[r²SCAN+U] Cu3Ru4O12 (Im-3): volume = 10.5 Å³/atom
[r²SCAN] Pr8CoGa3 (P63mc): volume = 28.5 Å³/atom
[r²SCAN] Al₂O₃ (aluminum oxide) (C2/c, #15): volume = 9.3 Å³/atom [expt.: Al2O3 (R-3c): volume 8.48 Å³/atom (diffraction)]
[r²SCAN] Ag3Au3Zn2 (Cmcm): volume = 17.5 Å³/atom
[r²SCAN] Ba1 Ca1 Mg1 (Imma, #74): volume = 43.0 Å³/atom
[r²SCAN] Al2 La3 Pt4 (C2/m, #12): volume = 22.4 Å³/atom
[r²SCAN+rVV10] I2 Pr2 Sn1 (P3̄m1, #164): volume = 38.7 Å³/atom
[r²SCAN+rVV10] C₁₅H₁₀N₂OS (P1̄, #2): volume = 10.2 Å³/atom